Crystal	Symmetry	System	experimental value	Functional	Cell volume per atom [A^3/atom]
GaS	R-3m	+1.2% biaxial strain in the (0001) plane	unstrained GaS (P63/mmc): volume 21.57 Å³/atom (diffraction)	LDA	21.0
CdSiSb2	#123	-	-	PBEsol	22.5
β-silicon nitride	#176	pressure: 2 GPa	Si3N4 (P63/m) at ambient pressure: volume 10.40 Å³/atom (295 K, diffraction)	PET-OMat-S (machine-learned potential)	10.5
GeSi2O6	#5	+0.5% (001) biaxial strain	-	PET-OMat-S (machine-learned potential)	13.7